DFT results

- LiMg4Au5Ge5 in I-4, #82, wavelength: 633, thickness: 10: PBEsol CIE a* 26, b* 12, C*_ab 29, flat-surface absorptance averaged over the solar spectrum 35 %, T_vis (daylight, 10 nm thick film) 59 %, spectral bandwidth of optical hyperbolicity 0.00 eV
- Cu2SnS2 in P-3m1, #164: HSE06 theoretical band gap E_g 0.6 eV
- CaPbHgO4 in P2/m, #10: r2SCAN, of the electrons alone, at long wavelengths refraction index 2.381, birefringence magnitude 0.052
- ZnCN2 in I-42d, #122: HSE06 theoretical band gap E_g 4.8 eV; vs observed: band gap 4.32 eV (indirect gap)
- CaIn2 in P63/mmc, #194: r2SCAN+rVV10, from the Fermi surface average Drude plasma frequency 2.11 eV
- CdTh(PO4)2 in P-1, #2: r2SCAN K_0 137 GPa
- Li2BeB in R3m, #160: r2SCAN volumetric mass density 1.31 g/cm3, E_coh 3.11 eV atom⁻¹, Fermi-level density of states 0.364 per eV per atom
- Tl3(BH4)Br2 in P3m1: r2SCAN+rVV10 volumetric mass density 5.98 g/cm3, decomposition energy (negative if stable) 22 meV per atom, E_coh 2.98 eV atom⁻¹
- AlTi2O5 in Cmcm, #63: r2SCAN lowest principal plasma energy 0.84 eV, flat-surface absorptance averaged over the solar spectrum 83 %, plasmonic quality factor −ε_1/ε_2 at 633 nm 0.00, spectral reflectance at 633 nm 7 %, T_vis (daylight, 10 nm thick film) 97 %, 633 nm reflectivity contrast between light polarizations 4 points
- SiSeS in I212121, #24: HSE06 theoretical band gap E_g 3.5 eV
- La3N2 in Immm, #71: r2SCAN (remark: the magnetic order is undecided) magnetic moment 0.1 μB per atom
- KVBr6 in C2/c, #15: r2SCAN average volume per atom 30 A^3/atom
- Pd2Cu2Cd3Sn in R-3m, #166: r2SCAN+rVV10 magnetic moment 0.0 μB per atom
- BiCl in C2/m: r2SCAN+rVV10, averaged at 300 K average hole effective mass 0.44 m0
- delafossite LaCuO2: r2SCAN, averaged at 300 K average hole effective mass 3.46 m0
- LiHF2 in R-3m, #166: vdW-DF-cx volumetric mass density 2.19 g/cm3, decomposition energy (negative if stable) -23 meV per atom; vs observed: density 2.22 g/cm³
- Ca2CdAs2 in Cmc21, #36: r2SCAN ε_inf 9.22
- NaSbSe2 in R-3m: HSE06 theoretical band gap E_g 1.1 eV; vs observed: NaSbSe2 (Fm-3m): band gap 1.3 eV (298 K, approximate)
- LiNi3N in Pm-3m, #221: r2SCAN heat of formation -0.1 eV atom⁻¹
- Ba2Ni2S in P63/mmc, #194: r2SCAN heat of formation -0.8 eV atom⁻¹
- CuAsTe in P21/m: r2SCAN spectral bandwidth of optical hyperbolicity 1.32 eV, C*_ab 5, lightness in CIE L*a*b* colour space 63, CIE a* 0.00, b* -5, lowest principal plasma energy 0.38 eV
- Cs2S3O6 in C2/c, #15: r2SCAN+rVV10 volumetric mass density 3.57 g/cm3, decomposition energy (negative if stable) 30 meV per atom, E_coh 4.19 eV atom⁻¹
- InNbS2 in R-3m, #166: r2SCAN volumetric mass density 5.25 g/cm3, decomposition energy (negative if stable) 113 meV per atom, E_coh 4.62 eV atom⁻¹, Fermi-level density of states 0.45 per eV per atom
- π-SmBO3 in C2/c, temperature: 300: r2SCAN max. principal κ_L (300 K, BTE, r2SCAN) 9.03 W/mK, Tr(κ_L)/3 of the isotopically pure material at 300 K (BTE, r2SCAN functional) 8.08 W/mK, 4-phonon to total scattering rate ratio for heat-carrying modes (phonon BTE, r2SCAN, 300 K) 4 %, phonon mean free path at 50% cumulative lattice thermal conductivity at 300 K (BTE, r2SCAN) 100.4 nm